compound & space group & functional & result & expt. \\
\hline
tetragonal BaCN$_{2}$ & - & r2SCAN meta-GGA & highest vibration at Γ, without the longitudinal shift 2001 cm⁻¹; strongest Raman line between 120 and 400 cm⁻¹ 172 cm⁻¹; scattering efficiency of the strongest Raman line between 120 and 400 cm⁻¹ 597.4 10⁻⁹ per cm and steradian; scattering efficiency of all the Raman lines between 120 and 400 cm⁻¹, longitudinal ones aside 1098.3 10⁻⁹ per cm and steradian; share of the strongest Raman line between 120 and 400 cm⁻¹ in the spectrum's area 49 % & highest zone-centre phonon 1960 cm⁻¹ (tetragonal, powder, FT-IR) \\
SiCH2Br2 & C2/m & r²SCAN+rVV10 & highest vibration at Γ, without the longitudinal shift 3059 cm⁻¹; strongest Raman line between 120 and 400 cm⁻¹ 370 cm⁻¹; scattering efficiency of the strongest Raman line between 120 and 400 cm⁻¹ 183.4 10⁻⁹ per cm and steradian; scattering efficiency of all the Raman lines between 120 and 400 cm⁻¹, longitudinal ones aside 343.8 10⁻⁹ per cm and steradian; share of the strongest Raman line between 120 and 400 cm⁻¹ in the spectrum's area 19 % & - \\
MgIBr & No. 156 & r²SCAN+rVV10 & highest vibration at Γ, without the longitudinal shift 278 cm⁻¹; strongest Raman line between 120 and 400 cm⁻¹ 131 cm⁻¹; scattering efficiency of the strongest Raman line between 120 and 400 cm⁻¹ 325.5 10⁻⁹ per cm and steradian; scattering efficiency of all the Raman lines between 120 and 400 cm⁻¹, longitudinal ones aside 327.9 10⁻⁹ per cm and steradian; share of the strongest Raman line between 120 and 400 cm⁻¹ in the spectrum's area 94 % & - \\
Cs$_{2}$PtF$_{6}$ & No. 164 & r²SCAN+rVV10 & highest vibration at Γ, without the longitudinal shift 583 cm⁻¹; frequency of the strongest infrared line 559 cm⁻¹; share of the strongest infrared line in the strength of all 57 %; strength of the strongest infrared line 750 km/mol per formula unit; strength per volume of all the infrared lines 8.21 km/mol per Å³ & highest zone-centre phonon 590.7 cm⁻¹ (low-temperature Raman) \\
ordered NaAu$_{4}$In$_{0.5}$Al$_{3.5}$ & No. 23 & r2SCAN meta-GGA & highest vibration at Γ, without the longitudinal shift 408 cm⁻¹; lowest optical vibration 17 cm⁻¹; frequency of Na in step with its own copies 80 cm⁻¹ & - \\
CsIn$_{3}$GaAs$_{2}$ & No. 44 & r2SCAN meta-GGA & highest vibration at Γ, without the longitudinal shift 220 cm⁻¹; lowest optical vibration 23 cm⁻¹; frequency of Cs in step with its own copies 37 cm⁻¹ & - \\
LiTiAs & No. 62 & r2SCAN meta-GGA & highest vibration at Γ, without the longitudinal shift 485 cm⁻¹; lowest optical vibration 115 cm⁻¹; root-mean-square frequency of the vibrations 301 cm⁻¹ & - \\
VReSi4 & Cmmm & r2SCAN meta-GGA & highest vibration at Γ, without the longitudinal shift 470 cm⁻¹; lowest optical vibration 196 cm⁻¹; root-mean-square frequency of the vibrations 306 cm⁻¹ & - \\
TaVH$_{2}$ & No. 10 & r2SCAN meta-GGA & highest vibration at Γ, without the longitudinal shift 1555 cm⁻¹; lowest optical vibration 161 cm⁻¹; frequency of H in step with its own copies 1361 cm⁻¹ & - \\
ArCl$_{2}$ & No. 72 & r²SCAN+D3 & highest vibration at Γ, without the longitudinal shift 493 cm⁻¹ & - \\
NaAg$_{2}$As$_{2}$ & No. 139 & r2SCAN meta-GGA & highest vibration at Γ, without the longitudinal shift 263 cm⁻¹; lowest optical vibration 40 cm⁻¹; frequency of Na in step with its own copies 107 cm⁻¹ & - \\
Pd$_{3}$AuH & No. 221 & r2SCAN meta-GGA & highest vibration at Γ, without the longitudinal shift 218 cm⁻¹; lowest optical vibration 17 cm⁻¹; frequency of H with the other atoms held 103 cm⁻¹ & - \\
GdIrH$_{6}$ & No. 216 & r2SCAN meta-GGA & highest vibration at Γ, without the longitudinal shift 2097 cm⁻¹; lowest optical vibration 134 cm⁻¹; frequency of H in step with its own copies 1298 cm⁻¹ & - \\
LiLaTi2O6 & R3 & r2SCAN meta-GGA & highest vibration at Γ, without the longitudinal shift 827 cm⁻¹; strongest Raman line between 120 and 400 cm⁻¹ 284 cm⁻¹; scattering efficiency of the strongest Raman line between 120 and 400 cm⁻¹ 1128.6 10⁻⁹ per cm and steradian; scattering efficiency of all the Raman lines between 120 and 400 cm⁻¹, longitudinal ones aside 4417.2 10⁻⁹ per cm and steradian; share of the strongest Raman line between 120 and 400 cm⁻¹ in the spectrum's area 19 % & - \\
Cs$_{2}$SrH$_{2}$F$_{2}$ & No. 139 & r²SCAN+rVV10 & highest vibration at Γ, without the longitudinal shift 941 cm⁻¹; frequency of the strongest infrared line 337 cm⁻¹; share of the strongest infrared line in the strength of all 51 %; strength of the strongest infrared line 3487 km/mol per formula unit; strength per volume of all the infrared lines 39.65 km/mol per Å³ & - \\
AgBiSeCl2 & Cmcm & r²SCAN+D4 & highest vibration at Γ, without the longitudinal shift 247 cm⁻¹ & - \\
KCu$_{2}$Sb$_{4}$ & No. 70 & r²SCAN+rVV10 & highest vibration at Γ, without the longitudinal shift 212 cm⁻¹; lowest optical vibration -23 cm⁻¹ & - \\
K$_{2}$CoTlH$_{6}$ & No. 225 & r2SCAN meta-GGA & highest vibration at Γ, without the longitudinal shift 1721 cm⁻¹; frequency of the strongest infrared line 1301 cm⁻¹; share of the strongest infrared line in the strength of all 93 %; strength of the strongest infrared line 41008 km/mol per formula unit; strength per volume of all the infrared lines 338.26 km/mol per Å³ & - \\
fergusonite LuNbO$_{4}$ & No. 15 & r2SCAN meta-GGA & highest vibration at Γ, without the longitudinal shift 812 cm⁻¹; strongest Raman line between 120 and 400 cm⁻¹ 324 cm⁻¹; scattering efficiency of the strongest Raman line between 120 and 400 cm⁻¹ 274.1 10⁻⁹ per cm and steradian; scattering efficiency of all the Raman lines between 120 and 400 cm⁻¹, longitudinal ones aside 615.9 10⁻⁹ per cm and steradian; share of the strongest Raman line between 120 and 400 cm⁻¹ in the spectrum's area 19 % & - \\
SnClF & No. 62 & r²SCAN+rVV10 & highest vibration at Γ, without the longitudinal shift 327 cm⁻¹ & - \\
Li$_{2}$MgSi & No. 187 & r2SCAN meta-GGA & highest vibration at Γ, without the longitudinal shift 434 cm⁻¹; lowest optical vibration 120 cm⁻¹; root-mean-square frequency of the vibrations 284 cm⁻¹ & - \\
Ca3Y5P4 & R-3m & r2SCAN meta-GGA & highest vibration at Γ, without the longitudinal shift 322 cm⁻¹; lowest optical vibration 38 cm⁻¹; frequency of Ca in step with its own copies 82 cm⁻¹ & - \\
NaBaPdH$_{3}$ & No. 194 & r2SCAN meta-GGA & highest vibration at Γ, without the longitudinal shift 1564 cm⁻¹; frequency of the strongest infrared line 278 cm⁻¹; share of the strongest infrared line in the strength of all 42 %; strength of the strongest infrared line 1665 km/mol per formula unit; strength per volume of all the infrared lines 41.12 km/mol per Å³ & - \\
K$_{2}$B$_{12}$H$_{3}$Br$_{9}$ & No. 146 & r2SCAN meta-GGA & highest vibration at Γ, without the longitudinal shift 2674 cm⁻¹; strongest Raman line between 120 and 400 cm⁻¹ 192 cm⁻¹; scattering efficiency of the strongest Raman line between 120 and 400 cm⁻¹ 79.2 10⁻⁹ per cm and steradian; scattering efficiency of all the Raman lines between 120 and 400 cm⁻¹, longitudinal ones aside 178.1 10⁻⁹ per cm and steradian; share of the strongest Raman line between 120 and 400 cm⁻¹ in the spectrum's area 17 % & - \\
Mg$_{2}$V$_{2}$O$_{7}$ & No. 12 & r2SCAN meta-GGA & highest vibration at Γ, without the longitudinal shift 932 cm⁻¹; strongest Raman line between 120 and 400 cm⁻¹ 325 cm⁻¹; scattering efficiency of the strongest Raman line between 120 and 400 cm⁻¹ 219.3 10⁻⁹ per cm and steradian; scattering efficiency of all the Raman lines between 120 and 400 cm⁻¹, longitudinal ones aside 712.8 10⁻⁹ per cm and steradian; share of the strongest Raman line between 120 and 400 cm⁻¹ in the spectrum's area 12 % & - \\
BaPb$_{3}$Cl$_{8}$ & No. 139 & r²SCAN+rVV10 & highest vibration at Γ, without the longitudinal shift 210 cm⁻¹; strongest Raman line between 120 and 400 cm⁻¹ 182 cm⁻¹; scattering efficiency of the strongest Raman line between 120 and 400 cm⁻¹ 391.7 10⁻⁹ per cm and steradian; scattering efficiency of all the Raman lines between 120 and 400 cm⁻¹, longitudinal ones aside 619.3 10⁻⁹ per cm and steradian; share of the strongest Raman line between 120 and 400 cm⁻¹ in the spectrum's area 57 % & - \\
ScBr$_{2}$F & No. 71 & r²SCAN+rVV10 & highest vibration at Γ, without the longitudinal shift 454 cm⁻¹; strongest Raman line between 120 and 400 cm⁻¹ 172 cm⁻¹; scattering efficiency of the strongest Raman line between 120 and 400 cm⁻¹ 353.5 10⁻⁹ per cm and steradian; scattering efficiency of all the Raman lines between 120 and 400 cm⁻¹, longitudinal ones aside 365.9 10⁻⁹ per cm and steradian; share of the strongest Raman line between 120 and 400 cm⁻¹ in the spectrum's area 60 % & - \\
CaRh$_{2}$P$_{2}$ & No. 139 & r2SCAN meta-GGA & highest vibration at Γ, without the longitudinal shift 400 cm⁻¹; lowest optical vibration 90 cm⁻¹; root-mean-square frequency of the vibrations 224 cm⁻¹ & - \\
LiMg$_{2}$CoO$_{4}$ & No. 65 & r²SCAN+rVV10 & highest vibration at Γ, without the longitudinal shift 613 cm⁻¹; frequency of the strongest infrared line 487 cm⁻¹; share of the strongest infrared line in the strength of all 18 %; strength of the strongest infrared line 810 km/mol per formula unit; strength per volume of all the infrared lines 66.62 km/mol per Å³ & - \\
YRh2Si2 & I4/mmm & r2SCAN meta-GGA & highest vibration at Γ, without the longitudinal shift 449 cm⁻¹; lowest optical vibration 137 cm⁻¹; root-mean-square frequency of the vibrations 256 cm⁻¹ & - \\
MgRuB$_{4}$ & No. 65 & r2SCAN meta-GGA & highest vibration at Γ, without the longitudinal shift 1024 cm⁻¹; lowest optical vibration 178 cm⁻¹; root-mean-square frequency of the vibrations 545 cm⁻¹ & - \\
M'-type YTaO$_{4}$ & - & r2SCAN meta-GGA & highest vibration at Γ, without the longitudinal shift 815 cm⁻¹; strongest Raman line between 700 and 1400 cm⁻¹ 815 cm⁻¹; scattering efficiency of the strongest Raman line between 700 and 1400 cm⁻¹ 201.3 10⁻⁹ per cm and steradian; scattering efficiency of all the Raman lines between 700 and 1400 cm⁻¹, longitudinal ones aside 201.3 10⁻⁹ per cm and steradian; share of the strongest Raman line between 700 and 1400 cm⁻¹ in the spectrum's area 28 % & highest zone-centre phonon 818 cm⁻¹ (M' (modified monoclinic), powder, Raman-active modes only, Raman spectroscopy) \\